Compound  Space group  Case  Theory  Average volume per atom [Å³ per atom]  experimental value
PdTe2  Pa-3  at 1 GPa  PBE  25.4  PdTe2 (P-3m1) at ambient pressure: volume 23.90 Å³/atom (113 K, diffraction)
cubic NiNdO3  -  -  MACE-MPA-0 (machine-learned potential)  11.3  NiNdO3 (Pnma): volume 11.02 Å³/atom (diffraction)
BiTaNa2O6  P4/mmm  -1% uniaxial deformation along [100]  MACE-MPA-0 (machine-learned potential)  13.6  -
HfSnC2O8  I-4m2  at 1.5 GPa  PET-OMAD-S (machine-learned potential)  9.2  -
ordered Cu2Sb0.25As0.75  Amm2  (010) biaxial strain, ε = +0.5%  r2SCAN  14.6  -
Sr2SnZrO6  Fm-3m  -  PBE  14.2  -
cubic BaZrO3  Pm-3m  -  AM05  14.7  volume 14.73 Å³/atom (diffraction)
TaNb7N8  Fmm2  -  PBEsol  10.6  -
NiCo2Si6  I4/mmm  -  r2SCAN  12.6  -
half-Heusler HfNiSn  F-43m  -3% uniaxial strain along [111]  PBE  18.8  unstrained HfNiSn (F-43m): volume 18.76 Å³/atom (diffraction)
CsCl-type InSe  -  -  PBE  24.3  -
WSO6  P4mm  -  revTPSS  12.4  -